First-principles data

| Formula | Space group | Case | Theory | Result | experimental value |
|---|---|---|---|---|---|
| dimercury difluoride (HgF) | #139 | - | optPBE-vdW | calculated smallest direct gap 2.264 eV | - |
| neptunium (Np) | #129 | +1.2% biaxial strain in the (001) plane | r2SCAN+SOC | volume 18 Å³ per atom | unstrained Np (Pnma): volume = 19.22 Å³/atom (diffraction) |
| YScCu2O4 | P-3m1 | - | SevenNet-l3i5 (machine-learned potential) | lowest optical phonon at the zone centre (negative if imaginary) 40.33 cm⁻¹ | - |
| Pb₄CdS₃Se₂ | #139 | - | HSE06 | calculated band gap 0.9 eV | - |
| hexalithium uranate (Li₆UO₆) | #166 | +1% biaxial strain in the (0001) plane | DSH | calculated smallest direct gap 6.491 eV | - |
| CsMg₃CdBi₃ | #25 | - | r2SCAN+D3(BJ) | formation energy -0.4 eV per atom | - |
| Ga₂Al₂B₃As₇ | #160 | +1.5% biaxial strain in the (0001) plane | PBEsol | energy relative to the unstrained cell 4.757 meV/atom; mean in-plane stress, positive in tension 2.655 GPa | - |
| Cs2SiF6 | Fm-3m | - | r2SCAN | density 3.888 g/cm³; mean distance to the nearest neighbour 2.031 Å; lattice constant a 8.865 Å; mean distance from the Si site to its 6 nearest neighbours 1.704 Å | a = 8.87 Å (K2PtCl6 type) |
| Al₅PSb₄ | #82 | at 1.5 GPa | HSE06 | change in volume -2.275 % | - |
| TiW₂CrCo₈ | #156 | - | PBEsol | formation energy -0.1 eV per atom | - |
| Ta₅Al | #12 | - | LDA | density of states within about 0.2 eV of the Fermi level 0.841 states/eV per atom | - |
| MgZn₆Se₅Te₂ | #160 | - | HSE06 | calculated smallest direct gap 1.268 eV | - |